Calculated properties

Task: estimate the r2SCAN+rVV10 result for the (11-22) surface of Cd2CoBr6 in P-31m.
Answer: surface energy 0.28 J/m²

Q: What does r2SCANh give for CuHg<sub>8</sub>Zn<sub>7</sub>O<sub>16</sub> in P-1 (remark: the magnetic order is undecided)?
A: The net moment is 0.03 μB per atom.

Q: What does DFT-r2SCAN give for the (10-10) surface of ScFeGe in P-62m?
A: The work function is 3.14 eV.

Task: estimate the r2SCAN+U result for SrNiTeO<sub>6</sub> in P312.
Answer: swelling on filling with Li 7.7 %, mean voltage on filling with Li 3.56 V, energy above rivals once filled with Li 25 meV per atom, Li atoms taken up per formula unit 1 and mean binding energy of Li in the voids 3.56 eV

Q: What does DFT-r2SCAN give for the (110) surface of Cu3Au-type NbIr<sub>3</sub>?
A: The surface energy is 3.32 J/m².

Q: What does DFT-r2SCAN give for the (301) surface of Ta<sub>4</sub>Nb<sub>4</sub>Ru in I4/mmm?
A: The work function is 4.56 eV.

Task: estimate the QSGW with the vertex result for Si2Se in Cmcm.
Answer: band gap by QSGW with the vertex 0.90 eV and least direct gap by QSGW with the vertex 0.90 eV

Q: What does r2SCAN+D4 give for Nb2Te in C2/m?
A: The shear modulus is 26 GPa and the Young's modulus is 66 GPa.

Q: What does HSE06+D3 give for Ga<sub>3</sub>Sb(NO<sub>2</sub>)<sub>4</sub>(NO<sub>3</sub>)<sub>16</sub> in I-4?
A: The calculated band gap is 3.01 eV.

Q: What does DFT-r2SCAN give for CsBaFe<sub>4</sub>As<sub>4</sub> in Cmmm?
A: The shear modulus is 32 GPa and the Young's modulus is 79 GPa.

Q: What does DFT-r2SCAN give for Hf3B2 in P4/mbm?
A: The net moment is 0.09 μB per atom.

Q: What does GW (G0W0 from HSE06) give for NbSeBr<sub>3</sub> in P2/c (start: HSE06)?
A: The calculated band gap is 2.22 eV.

Q: What does DFT-r2SCAN give for ThFeC in P4<sub>2</sub>/mmc?
A: The shear modulus is 58 GPa and the Young's modulus is 152 GPa.

Q: What does DFT-r2SCAN give for the (310) surface of Tl2CdGeTe4 in I-42m?
A: The surface energy is 0.23 J/m².

Task: estimate the DFT-PBEsol result for Ba2ZnAs2 in Ibam.
Answer: volume 29.6 Å³ per atom
When Ba2ZnAs2 (Ibam) is measured, the volume is 30.14 Å³/atom (200 K, diffraction).

Task: estimate the DFT-HSE06 result for HgAu2GeTe3S in Cm.
Answer: calculated least direct gap 0.59 eV and calculated band gap with spin-orbit coupling 0.47 eV

Task: estimate the DFT-r2SCAN result for Ho<sub>5</sub>Rh<sub>2</sub>O<sub>12</sub> in C2/m.
Answer: density 8.33 g/cm³ and energy above competing phases 0 meV/atom

Task: estimate the DFT-r2SCAN result for α-yttrium.
Answer: calculated band gap 0.00 eV
When it is measured, the band gap is 0 eV (α, a metal, no gap).

Task: estimate the DFT-r2SCAN result for AlRuO<sub>4</sub> in P2<sub>1</sub>/c.
Answer: density 5.43 g/cm³, energy above competing phases 7 meV/atom and cohesive energy 5.53 eV/atom

Task: estimate the r2SCAN+rVV10 result for Sc<sub>4</sub>Ga<sub>2</sub>N in I4/mmm.
Answer: bulk modulus 95 GPa

Q: What does r2SCAN+rVV10 give for Sc2Te in Pnma?
A: The elongation of the equilibrium shape is 1.02, the flatness of the equilibrium shape is 1.169, the share of the equilibrium shape on its main form of face is 17 %, the mean surface energy of the equilibrium shape is 1.16 J/m², the formation energy of a 5 nm particle is -0.737 eV per atom and the sphericity of the equilibrium shape is 0.96.

Q: What does r2SCAN+rVV10 give for triclinic CaSi<sub>2</sub>O<sub>5</sub>?
A: The net moment is 0.00 μB per atom.

Task: estimate the DFT-r2SCAN result for Y2Rh9B6 in P6/mmm.
Answer: shear modulus 109 GPa and Young's modulus 281 GPa

Q: What does DD-RSH-CAM with spin-orbit coupling give for huntite-type yttrium gallium borate?
A: The calculated band gap is 8.66 eV.

Q: What does DFT (LDA) give for interstitial F in Sc5As4Te in Immm?
A: The binding energy of one added F atom is 2.41 eV, the volume that one added F atom takes up is 10.9 Å³ and the change of the cell's net moment with one F atom added is 0.00 μB.

Task: estimate the DFT-HSE06 result for Li3TaO4 in P2/c.
Answer: calculated band gap 6.23 eV
As measured, Li3TaO4 (alloy, Fm-3m) has a band gap of 4.65 eV.

Task: estimate the an independent-particle absorption spectrum (r2SCAN+rVV10, shifted to HSE06's gap) result for barium cyanate in R-3c (gap: HSE06, wavelength: 589, thickness: 500).
Answer: calculated height of the onset of absorption above the band gap 0.04 eV, refractive index at 589 nm 1.82 and birefringence at 589 nm 0.313

Task: estimate the DFT-r2SCAN result for Ba8Sr8Ca8Mo7SeO48 in F-43m.
Answer: volume 14.3 Å³ per atom

Q: What does r2SCAN with the RPA's correction give for C1b MnPtSb?
A: The mean energy of a set of vacancies with the RPA's correction is 1.82 eV.

Task: estimate the DFT-HSE06 result for Pr<sub>2</sub>InTe in Cmcm (remark: 4f levels left out).
Answer: calculated band gap 0.00 eV

Task: estimate the RPBE result for the (110) surface of Hf2ZrAs in P42/n.
Answer: adsorption energy of N by RPBE -1.91 eV

Task: estimate the an estimate of Ce³⁺'s light (PBEsol ΔSCF and a learned potential's force constants) result for SrSCl in Immm.
Answer: estimated Stokes shift of Ce³⁺ 0.35 eV and estimated width of each of Ce³⁺'s two emission bands at 300 K 229 meV